Computed values

compound & space group & system & method & incompressibility [GPa] & expt. \\
\hline
rhombohedral KAl(CO3)2 & R-3m & no spin & r2SCAN & 74 & - \\
CsHgGaF6 & Pmmm & - & r²SCAN+rVV10 & 39 & - \\
cubic Ti3Ta5Ru8 & Pm-3m & - & PBE & 239 & - \\
trigonal sodium scandium tetrafluoride & P3 & - & r2SCAN & 92 & - \\
trigonal lithium hexafluorozirconate & - & - & r2SCAN & 66 & - \\
monoclinic DyReB3 & P2_1/m & - & PBE & 219 & - \\
orthorhombic CrRh & Pmma & - & r2SCAN & 177 & - \\
cubic TcIrAl2 & Fm-3m & - & r2SCAN & 230 & - \\
triclinic NbKr2Br5 & P-1 & no spin & r²SCAN+rVV10 & 9 & - \\
B20 iron monosilicide & - & no spin & r2SCAN & 244 & FeSi (B20, P213): bulk modulus = 173 GPa (ultrasonic spectroscopy) \\
orthorhombic TaOsSi & Pnma & - & PBE & 262 & - \\
cubic MnNi6Al & Fm-3m & - & r2SCAN & 193 & - \\